Simulation summary

ZnHgMg2S4 (Cm), +1.5% isotropic strain within the (010) plane by PBEsol => volume per atom 22.7 Å^3/atom
Al2FeNb6 (P-62m) by r2SCAN+rVV10 => volume per atom 16.7 Å^3/atom
TiZr3Mg4O12 (P4/mmm), under an applied pressure of 2 GPa by PET-OMAD-S (machine-learned potential) => volume per atom 12.8 Å^3/atom
CoWZrSi2 (I-4m2), +3% isotropic strain within the (001) plane by MACE-MPA-0 (machine-learned potential) => volume per atom 15.8 Å^3/atom
Ga2Ru4MnMg (P4/mmm), under an applied pressure of 7.5 GPa by PBEsol => volume per atom 13.0 Å^3/atom
Zr3TiSe4 (Fdd2), -0.8% biaxial strain in the (100) plane by PET-OMAD-S (machine-learned potential) => volume per atom 18.5 Å^3/atom
ScAsS (P4/nmm) by r²SCAN => volume per atom 18.2 Å^3/atom
ZrSc4N5 (I4/m), -1% isotropic strain within the (100) plane by HSE06 => volume per atom 11.2 Å^3/atom
ZrMgTe2 (P63/mmc) by optB88-vdW => volume per atom 26.0 Å^3/atom
Zn6NPBi2 (Fm-3m) by PBEsol => volume per atom 17.9 Å^3/atom
orthorhombic calcium zirconium oxide (Pnma) by SOGGA => volume per atom 12.7 Å^3/atom [experiment: volume = 12.87 Å³/atom (diffraction)]
SrNaSb (P63/mmc), +1% [1-100] uniaxial strain by PBEsol => volume per atom 30.9 Å^3/atom
TeF6 (Im-3m), at 6 GPa by PET-OMat-S+D3(BJ) (machine-learned potential) => volume per atom 14.8 Å^3/atom
C5H7Cl2N5 (Pnma) by rVV10 => volume per atom 10.7 Å^3/atom [experiment: volume = 10.73 Å³/atom (150 K, diffraction)]
Ni3CoGeSi3 (R3), +3% isotropic strain within the (0001) plane by r2SCAN+rVV10 => volume per atom 11.5 Å^3/atom
ZFO (ZnFe2O4) (Imma) by SevenNet-l3i5 (machine-learned potential) => volume per atom 11.1 Å^3/atom [experiment: ZnFe2O4 (Fd-3m): volume = 10.74 Å³/atom (diffraction)]
Ti6O (P-31m) by r²SCAN => volume per atom 15.2 Å^3/atom [experiment: volume = 15.43 Å³/atom (diffraction)]
Bi3Pd4Fr8Sb (Imm2) by PET-MAD-S 1.6 (machine-learned potential) => volume per atom 41.9 Å^3/atom
ScGeNO2 (Imma) by PBEsol => volume per atom 10.0 Å^3/atom
Zn3LaO4 (Pm-3n) by SevenNet-0 (machine-learned potential) => volume per atom 13.0 Å^3/atom
FeSi-type ruthenium monosilicide, +1.6% [110] uniaxial strain by r²SCAN => volume per atom 13.1 Å^3/atom
ZnAuSb (P63mc) by MACE-MPA-0 (machine-learned potential) => volume per atom 22.5 Å^3/atom
Cd3Zn2Se3Te2 (Cm), -2.25% uniaxial strain along [100] by Stillinger-Weber (force field) => volume per atom 27.6 Å^3/atom
WCo2Si3 (P-4m2), +0.8% isotropic strain within the (001) plane by PET-OMat-S (machine-learned potential) => volume per atom 13.8 Å^3/atom
Ga6CoLa (P4/mmm) by HSE06 => volume per atom 18.0 Å^3/atom
MoSr3O6 (P21/c), +2% isotropic strain within the (100) plane by CHGNet 0.3.0 (machine-learned potential) => volume per atom 15.5 Å^3/atom
RbPH (P1) by SCAN => volume per atom 28.4 Å^3/atom
Zr4N5 (C2/m) by r²SCAN => volume per atom 13.2 Å^3/atom
Ni6Pt5PdCo2Mn2 (Fmm2) by PET-OMat-S (machine-learned potential) => volume per atom 13.1 Å^3/atom
POF (P21) by LDA => volume per atom 14.5 Å^3/atom
CuFeSb (P4/nmm) by PBEsol => volume per atom 15.3 Å^3/atom
MgSn3S2Se2 (R-3m) by PBEsol => volume per atom 23.6 Å^3/atom